Simulation summary

With r2SCAN+D3(BJ)-ATM, we obtain for Mg4ZnHgO6 (C2/m) a volume per atom of 10.2 Å³/atom.
With r2SCAN, we obtain for TaPtRhZn (I-4m2) a volume per atom of 14.8 Å³/atom.
In experiments on SiO2 (P42/mnm), the volume is 7.75 Å³/atom (diffraction). With PET-OMat-S (machine-learned potential), we obtain for stishovite (SiO2) (P4_2/mnm) a volume per atom of 8.1 Å³/atom.
Calculations on InBiSe2 (R3m) with PET-OMAD-S (machine-learned potential) yield a volume per atom of 27.9 Å³/atom.
With r2SCAN, we obtain for LaPdGa2Si (Imm2) a volume per atom of 19.0 Å³/atom.
With TM, we obtain for BaNi3Zn2 (P6/mmm) a volume per atom of 15.9 Å³/atom.
Experimentally, RbTaO3 (C2/m) has a volume of 16.53 Å³/atom (diffraction). With LDA, we obtain for cubic RbTaO3 a volume per atom of 12.7 Å³/atom.
In experiments on unstrained CdTe (F-43m), the volume is 34.01 Å³/atom (diffraction). With MS2, we obtain for zinc-blende CdTe (+1% [001] uniaxial strain) a volume per atom of 34.3 Å³/atom.